{"formula": "GaRbGe4Se10", "sg": "I-4", "xc": "r2SCAN+rVV10", "volume per atom [Å³ per atom]": 35.8}
{"formula": "Ag2RbTe2", "sg": "I4/mmm", "xc": "DFT-r2SCAN", "volume per atom [Å³ per atom]": 31.1}
{"formula": "Na2MoO4", "sg": "Fd-3m", "xc": "r2SCANh", "volume per atom [Å³ per atom]": 13.2, "experiment": "volume 13.50 Å³/atom (298 K, diffraction)"}
{"formula": "Mo2Cu3K3S7", "sg": "P21", "xc": "DFT-r2SCAN", "volume per atom [Å³ per atom]": 25.8}
{"formula": "strontium orthoborate (Sr3(BO3)2)", "sg": "R-3c", "xc": "r2SCAN+rVV10", "volume per atom [Å³ per atom]": 13.2, "experiment": "volume 13.48 Å³/atom (diffraction)"}
{"formula": "YIr3", "sg": "Pm-3m", "xc": "DFT-r2SCAN", "volume per atom [Å³ per atom]": 16.4}
{"formula": "VIr2O6", "sg": "P42/mnm", "xc": "DFT-r2SCAN", "volume per atom [Å³ per atom]": 10.4}
{"formula": "Zn4Pt3Ni", "sg": "I4/mmm", "xc": "DFT-r2SCAN", "volume per atom [Å³ per atom]": 13.6}
{"formula": "ZnBa2S3", "sg": "Pnma", "xc": "DFT-r2SCAN", "volume per atom [Å³ per atom]": 26.9, "experiment": "volume 26.74 Å³/atom (diffraction)"}
{"formula": "SnAc3C", "sg": "Pm-3m", "xc": "r2SCAN+rVV10", "volume per atom [Å³ per atom]": 32.0}
{"formula": "VZr2CrN4", "sg": "P63/mmc", "xc": "DFT-r2SCAN", "volume per atom [Å³ per atom]": 10.5}
{"formula": "Hf4Te5", "sg": "Pmmn", "xc": "r2SCAN+rVV10", "volume per atom [Å³ per atom]": 27.7}
{"formula": "Ir2CsB2", "sg": "P4/mmm", "xc": "r2SCAN+rVV10", "volume per atom [Å³ per atom]": 19.6}
{"formula": "CrTiN2", "sg": "R-3m", "xc": "DFT-r2SCAN", "volume per atom [Å³ per atom]": 9.2}
{"formula": "Bi7IrMg8K8", "sg": "P4mm", "xc": "r2SCAN+rVV10", "volume per atom [Å³ per atom]": 32.0}
{"formula": "full-Heusler Pd2YSb", "xc": "DFT-r2SCAN", "volume per atom [Å³ per atom]": 19.4}
{"formula": "Ti7O11N2", "sg": "C2/m", "xc": "DFT-HSE06", "volume per atom [Å³ per atom]": 11.3}
{"formula": "PbSn3O8", "sg": "P2/m", "xc": "r2SCAN+rVV10", "volume per atom [Å³ per atom]": 12.5}
{"formula": "vanadium dioxyfluoride (VO2F)", "sg": "P212121", "xc": "r2SCAN+rVV10", "volume per atom [Å³ per atom]": 11.8}
{"formula": "ordered Mg0.25Zn0.75O", "sg": "Pmc21", "xc": "r2SCANh", "volume per atom [Å³ per atom]": 11.7}
{"formula": "Ni7Sr14O27", "sg": "P321", "xc": "DFT-r2SCAN", "volume per atom [Å³ per atom]": 13.1}
{"formula": "PtIn7V7O32S", "sg": "P1", "xc": "r2SCANh", "volume per atom [Å³ per atom]": 13.4}
{"formula": "ErLaO3", "sg": "P3m1", "xc": "DFT-r2SCAN", "volume per atom [Å³ per atom]": 14.7, "experiment": "ErLaO3 (Pnma): volume 15.00 Å³/atom (diffraction)"}
{"formula": "TiSc3C2", "sg": "R-3m", "xc": "DFT-r2SCAN", "volume per atom [Å³ per atom]": 16.5}